compound  symmetry  case  functional  remark  result  expt.
triclinic SrMgCr(PO4)2  P-1  -  r2SCAN+U and HSE06  -  high-frequency dielectric constant 2.85; ionic contribution to the dielectric constant 6.52; real part of the refractive index 1.69; Δn 0.033; electronic zero-frequency reflectivity R(0) 0.065; electronic polarizability volume 14.0 Å³ per formula unit  -
rhombohedral Y3O3S  R-3  600 K  r2SCAN  -  κ_lat 5.7 W m-1 K-1; lattice thermal conductivity κl in the absence of isotopic disorder 5.7 W m-1 K-1; lattice thermal conductivity κL for 100 nm grains 4.0 W m-1 K-1; lattice heat diffusivity 2.5 mm²/s; volumetric heat capacity at constant volume 2.28 MJ/(m³ K); heat-capacity-weighted anharmonic linewidth-to-frequency ratio in percent 2.7  -
orthorhombic Cu2NiSiS4  Fmm2  -  r2SCAN  -  mean phonon frequency 241 cm⁻¹; ΘD from the first moment of the phonon DOS 462 K; largest phonon band gap 97 cm⁻¹; vibrational zero-point energy 44.8 meV/atom; specific heat capacity at constant volume cV (T = 298 K) 0.510 J g⁻¹ K⁻¹  -
chalcopyrite MgSnSb2  -  -  r2SCAN+rVV10  -  percent expansion of the a axis for 1% volume expansion 0.34; percent change in lattice parameter c per 1% change in volume 0.33  -
rhombohedral CaGa2As2  R-3m  hole carriers  r2SCAN with spin–orbit coupling  The undoped crystal's own electrons and holes change the coefficient by 10 μV/K or more up to 10¹⁹ per cm³ at 600 K and up to 10¹⁹ at 900 K, and the second set's often at heavier doping and lower temperature too. Those values hang on the gap, and on giving electrons and holes the same relaxation time. r2SCAN usually makes a gap too narrow. HSE06 gives these bands a gap of 0.38 eV  peak thermoelectric power factor per relaxation time at 900 K for a thermopower magnitude of 100 μV/K or more 10 ×10¹⁰ W/(m K² s)  -
monoclinic La2MnGaO6  P21/c  300 K  r2SCAN+U  -  κ_lat 4.2 W m-1 K-1; lattice thermal conductivity κl in the absence of isotopic disorder 4.2 W m-1 K-1; lattice thermal conductivity κL for 100 nm grains 3.0 W m-1 K-1; lattice heat diffusivity 1.5 mm²/s; volumetric heat capacity at constant volume 2.78 MJ/(m³ K); heat-capacity-weighted anharmonic linewidth-to-frequency ratio in percent 3.0  -
tetragonal AgPb4O4Cl  P4/n  -  r2SCAN+rVV10  -  per-axis rms displacement of Ag atoms from equilibrium at 0 K 0.048 Å; per-axis rms displacement of Pb atoms from equilibrium at 0 K 0.037 Å; per-axis rms displacement of O atoms from equilibrium at 0 K 0.066 Å; per-axis rms displacement of Cl atoms from equilibrium at 0 K 0.064 Å  -
CrSbO5  C2/c  -  r2SCAN+U  -  vibrational free energy at 50 K 76 meV/atom; vibrational free energy at 100 K 74 meV/atom; vibrational free energy at 200 K 66 meV/atom; vibrational free energy at 298 K 51 meV/atom; vibrational free energy at 600 K -31 meV/atom; vibrational free energy at 1000 K -192 meV/atom  -
monoclinic Cd2Ge2AsP3  C2  -  r2SCAN with spin–orbit coupling  The undoped crystal's own electrons and holes change the coefficient by 10 μV/K or more up to 10¹⁸ per cm³ at 900 K, and the second set's often at heavier doping and lower temperature too. Those values hang on the gap, and on giving electrons and holes the same relaxation time. r2SCAN usually makes a gap too narrow. HSE06 gives these bands a gap of 1.34 eV  Seebeck coefficient along the maximum-conductivity direction at zero doping and T = 600 K -427 μV/K; Seebeck coefficient along the maximum-conductivity direction at zero doping and T = 900 K -306 μV/K; zero-doping Seebeck coefficient at 600 K in the second most conductive principal direction -500 μV/K; zero-doping Seebeck coefficient at 900 K in the second most conductive principal direction -330 μV/K; intrinsic thermopower along the third most conductive direction at 600 K -542 μV/K; intrinsic thermopower along the third most conductive direction at 900 K -349 μV/K  -
orthorhombic magnesium tetraboride (MgB4)  Pnma  -  HSE06 with spin–orbit coupling  -  conductivity-to-relaxation-time ratio (undoped, a direction, 600 K) 0.016 ×10¹⁸ per Ω m s; conductivity-to-relaxation-time ratio (undoped, a direction, 900 K) 0.23 ×10¹⁸ per Ω m s; intrinsic σ/τ along b at 600 K 0.013 ×10¹⁸ per Ω m s; intrinsic σ/τ along b at 900 K 0.20 ×10¹⁸ per Ω m s; ratio of c-axis electrical conductivity to relaxation time at 600 K without doping 0.0076 ×10¹⁸ per Ω m s; ratio of c-axis electrical conductivity to relaxation time at 900 K without doping 0.11 ×10¹⁸ per Ω m s  -
monoclinic BaAlBO4  Cm  -  r2SCAN  -  centre wavenumber of the strongest Raman band 58 cm⁻¹; area percentage of the strongest Raman peak 21; Raman scattering efficiency S of the strongest mode 17 ×10⁻⁹ per cm per sr; total Raman scattering efficiency 83 ×10⁻⁹ per cm per sr; mean optical dielectric constant 2.85  -
monoclinic Ba2MoO3F4  Cc  -  r2SCAN  -  average on-site force constant of Ba 93 N/m; average on-site force constant of Mo 806 N/m; average on-site force constant of O 269 N/m; average on-site force constant of F 73 N/m  -
tetragonal SrAgSeF  P4/nmm  300 K  r2SCAN  -  phonon thermal conductivity in the a direction inside one 100 nm grain 1.4 W m-1 K-1; intragranular κ_lat along the b axis (grain size 100 nm) 1.4 W m-1 K-1; c-axis κph within one 100 nm crystallite 0.44 W m-1 K-1  -
β-MgMoO4  C2/m  -  r2SCAN  -  dimensionless Fröhlich hole–LO-phonon coupling strength 4.8; Frohlich parameter (electron) 4.9  -
orthorhombic MgZn2S3  Imm2  hole carriers  HSE06 with spin–orbit coupling  -  thermoelectric power at 300 K and a carrier density of 1e+18 cm⁻³ 597 μV/K; thermoelectric power at 300 K and a carrier density of 1e+19 cm⁻³ 400 μV/K; thermoelectric power at 300 K and a carrier density of 1e+20 cm⁻³ 218 μV/K; thermoelectric power at 300 K and a carrier density of 1e+21 cm⁻³ 82 μV/K  -
K2La(NO3)5·2H2O  Fdd2  -  r2SCAN  -  maximum phonon frequency 3600 cm⁻¹; highest LO phonon frequency at Γ 3599 cm⁻¹; mean phonon frequency 679 cm⁻¹; ΘD from the first moment of the phonon DOS 1302 K; largest phonon band gap 1867 cm⁻¹; vibrational zero-point energy 126.2 meV/atom  -
cubic Y4FeGa12  Im-3m  -  r2SCAN  -  maximum phonon frequency 236 cm⁻¹; mean phonon frequency 143 cm⁻¹; ΘD from the first moment of the phonon DOS 274 K; largest phonon band gap 18 cm⁻¹; vibrational zero-point energy 26.6 meV/atom; specific heat capacity at constant volume cV (T = 298 K) 0.325 J g⁻¹ K⁻¹  -
PtTe2  P-3m1  -  r2SCAN+rVV10  -  average on-site force constant of Pt 195 N/m; average on-site force constant of Te 126 N/m  -
RhO2  P42/mnm  -  r2SCAN  -  formation energy -0.96 eV atom⁻¹  formation enthalpy = -245 kJ/mol, or -0.846 eV per atom (extrapolated from measurements at 850 to 1,050 K, at 298 K, from a solid-state electrochemical cell's emf)
tetragonal MgIn2GeN4  I-42m  -  HSE06  -  high-frequency dielectric constant 5.60; real part of the refractive index 2.37; Δn 0.035; electronic zero-frequency reflectivity R(0) 0.165; electronic polarizability volume 15.7 Å³ per formula unit  -
cubic LaNiBi  F-43m  -  r2SCAN  -  centre wavenumber of the strongest Raman band 108 cm⁻¹; area percentage of the strongest Raman peak 99; Raman scattering efficiency S of the strongest mode 46000 ×10⁻⁹ per cm per sr; total Raman scattering efficiency 47000 ×10⁻⁹ per cm per sr; mean optical dielectric constant 20.72  -
tetragonal aluminum monoxycarbide (Al2CO)  I-42d  -  r2SCAN  -  low-frequency dielectric constant 10.7  -
Ti3TaC4  Pm-3m  -  PBEsol with spin–orbit coupling  -  energy below which phonons contribute half of the electrical resistivity at 77 K 20 meV  -
β-copper(I) iodide  P-3m1  hole carriers  HSE06 with spin–orbit coupling  -  (PF/τ)_max (300 K) 3.6 ×10¹⁰ W/(m K² s); (PF/τ)_max (600 K) 12 ×10¹⁰ W/(m K² s); (PF/τ)_max (900 K) 24 ×10¹⁰ W/(m K² s)  -
orthorhombic Ba2MnTeSe2  Pnma  -  r2SCAN+rVV10  -  per-axis rms displacement of Ba atoms from equilibrium at 0 K 0.041 Å; per-axis rms displacement of Mn atoms from equilibrium at 0 K 0.049 Å; per-axis rms displacement of Te atoms from equilibrium at 0 K 0.041 Å; per-axis rms displacement of Se atoms from equilibrium at 0 K 0.046 Å  -
gadolinium aluminum garnet (Gd3Al5O12)  -  -  r2SCAN  -  per-axis rms displacement of Gd atoms from equilibrium at 0 K 0.030 Å; per-axis rms displacement of Al atoms from equilibrium at 0 K 0.042 Å; per-axis rms displacement of O atoms from equilibrium at 0 K 0.051 Å  -
Sr3YIrO6  R-3c  at 600 K  r2SCAN  -  cubic-to-harmonic force ratio in percent at classical thermal displacements 21; four-phonon percentage of the total scattering rate of heat-carrying phonons 10; 100 × κC/(κP + κC) 19  -
monoclinic AgCrP2Se6  C2  -  r2SCAN+rVV10 and PBEsol+U  -  piezoelectric stress coefficient e33 maximized over crystal orientation 0.06 C m⁻²; maximum d33 over all directions 1.0 pC/N; maximum shear piezoelectric response d_shear 3.2 pC/N; magnitude of the hydrostatic piezoelectric coefficient dh 0.4 pC/N; largest longitudinal piezoelectric voltage constant 7.0 mV m/N; largest electromechanical coupling k_t² 0.0 %  -
orthorhombic SrYAgSe2S  Cmcm  electrons in the conduction band  r2SCAN with spin–orbit coupling  -  thermoelectric power at 900 K and a carrier density of 1e+18 cm⁻³ -608 μV/K; thermoelectric power at 900 K and a carrier density of 1e+19 cm⁻³ -410 μV/K; thermoelectric power at 900 K and a carrier density of 1e+20 cm⁻³ -222 μV/K; thermoelectric power at 900 K and a carrier density of 1e+21 cm⁻³ -80 μV/K  -
monoclinic Bi4V2O11  Cm  electrons in the conduction band  HSE06 with spin–orbit coupling  -  thermoelectric power at 300 K and a carrier density of 1e+18 cm⁻³ -489 μV/K; thermoelectric power at 300 K and a carrier density of 1e+19 cm⁻³ -295 μV/K; thermoelectric power at 300 K and a carrier density of 1e+20 cm⁻³ -128 μV/K; thermoelectric power at 300 K and a carrier density of 1e+21 cm⁻³ -31 μV/K  -
NdMnSbO  P4/nmm  at 300 K  r2SCAN  -  lattice contribution to the thermal conductivity parallel to a 7.7 W m-1 K-1; b-axis lattice thermal conductivity 7.7 W m-1 K-1; lattice thermal conductivity κl in the c direction 3.1 W m-1 K-1  -
orthorhombic Ba5HfN4F2  Amm2  -  r2SCAN  -  low-frequency dielectric constant 15.2  -